According to r²SCAN+U, sodium thallium chromium fluoride (NaTl<sub>2</sub>CrF<sub>6</sub>) (Fm-3m) has a calculated band gap E<sub>g</sub> of 3.52 eV.

At the DFT (r2SCAN) level, Rb<sub>2</sub>ZrTe<sub>3</sub>O<sub>12</sub> (R-3m) shows a weighted surface energy of the Wulff shape of 0.99 J/m2, an area fraction of the dominant facet family in the Wulff shape of 52 %, an equilibrium morphology flatness of 1, an elongation of the Wulff shape of 1.28, a sphericity of the Wulff shape of 0.92 and a 5 nm particle formation energy of -1.641 eV atom⁻¹.

According to hybrid DFT (HSE06), palladium arsenide (Pd<sub>3</sub>As) (P4<sub>2</sub>/n) has a net magnetization of 0.00 Bohr magnetons per atom.

At the DFT (r2SCAN) level, a (110)-oriented ε-cobalt monosilicide surface (spin-unpolarized) shows a surface energy σ of 2.17 J/m2.

At the DFT (r2SCAN) level, nickel zinc carbide (Ni<sub>12</sub>Zn<sub>4</sub>C<sub>3</sub>) (Im-3m) shows a cell volume per atom of 10.5 A^3/atom.

According to DFT (r2SCAN), sodium potassium niobate (KNaNb<sub>2</sub>O<sub>6</sub>) (Amm2) has a cell volume per atom of 12.7 A^3/atom.

According to DFT (r2SCAN), VCr2C2H (P-3m1) has a cell volume per atom of 8.5 A^3/atom.

At the the study of a defect (r²SCAN, against HSE06's band edges, with one trapped carrier's self-interaction removed) level, a substitutional magnesium impurity at the gallium site (Mg<sub>Ga</sub>) in dysprosium orthogallate (DyGaO<sub>3</sub>) (Pnma) shows a ΔH<sub>f</sub> of the defect at E<sub>F</sub> = E<sub>VBM</sub> + E<sub>g</sub>/2 in its most favorable growth limit of -0.52 eV.

According to r²SCAN+rVV10, Cu<sub>12</sub>Cd<sub>6</sub>Sn<sub>5</sub>MoTe<sub>17</sub>Se<sub>6</sub>Br (P1) has a calculated band gap E<sub>g</sub> of 0.00 eV.

According to a fit to the RPA's screening (on r²SCAN's bands), Al2GaInN8Sn2Zn2 (Pc, No. 7) has a range-separation parameter μ of 1.37 Å⁻¹.

At the DFT (r2SCAN) level, LaPd2 (I4/mmm) shows a cell volume per atom of 21.4 A^3/atom.

At the r²SCAN+rVV10 level, potassium iridium zinc germanide (KIr<sub>2</sub>ZnGe<sub>2</sub>) (P4/nmm) shows a calculated band gap E<sub>g</sub> of 0.00 eV.

At the r²SCAN+rVV10 level, Cd2Al4S7 (Fmm2) shows a volumetric mass density of 3.17 g/cm³, a formation energy ΔE<sub>cp</sub> relative to the most competing phases of 32 meV per atom and a cohesive energy of 4.09 eV atom⁻¹.

At the hybrid DFT (HSE06) level, potassium lithium oxide (K<sub>6</sub>Li<sub>4</sub>O<sub>5</sub>) (P222<sub>1</sub>) shows a formation enthalpy of -1.31 eV atom⁻¹.

Experimentally, Ag (fcc, Fm-3m) has a bulk modulus of 103 GPa (isothermal). According to r²SCAN+rVV10, metallic silver (Ag) (P4<sub>1</sub>32) has a bulk elastic modulus of 107 GPa.

According to r²SCAN+D4, Pr<sub>7</sub>O<sub>8</sub>Te<sub>2</sub> (R-3m) has a volumetric mass density of 6.95 g/cm³, a formation energy ΔE<sub>cp</sub> relative to the most competing phases of 93 meV per atom and an electronic DOS g(E<sub>F</sub>) of 0.12 per eV per atom.

As measured, AgI (P6mm) has a volume of 34.45 Å³/atom (diffraction). According to r²SCAN+rVV10, NaCl-type silver monoiodide has a cell volume per atom of 27.9 A^3/atom.

According to r²SCAN+rVV10, GdBi<sub>17</sub>As<sub>6</sub>Te<sub>17</sub>S (P1) has a shear modulus μ of 18 GPa and an elastic modulus of 45 GPa.

According to r²SCAN+U+rVV10, nickel vanadium fluoride (NiV<sub>2</sub>F<sub>12</sub>) (R-3) (remark: the magnetic order is undecided) has a net magnetization of 0.00 Bohr magnetons per atom.

According to r²SCAN+rVV10, CsNaTl<sub>6</sub>Sr<sub>12</sub>O<sub>16</sub> (P3m1) has a volumetric mass density of 6.33 g/cm³, a formation energy ΔE<sub>cp</sub> relative to the most competing phases of 3 meV per atom and a cohesive energy of 4.69 eV atom⁻¹.

At the DFT (r2SCAN) level, CaMgPO<sub>3</sub>N (Pnma) shows a net magnetization of 0.00 Bohr magnetons per atom.

According to hybrid DFT (HSE06), lanthanum actinium phosphide (LaAcP<sub>2</sub>) (R-3m) has a calculated band gap E<sub>g</sub> of 0.35 eV.

According to DFT (r2SCAN), potassium lanthanum thorium telluride (KLaTh<sub>2</sub>Te<sub>4</sub>) (R-3m) has a net magnetization of 0.00 Bohr magnetons per atom.

Measurements on Cs2O (R-3m) find a volume of 33.10 Å³/atom (diffraction). According to HSE06+D3, anti-CdCl2-type Cs2O (R-3m) has a cell volume per atom of 33.3 A^3/atom.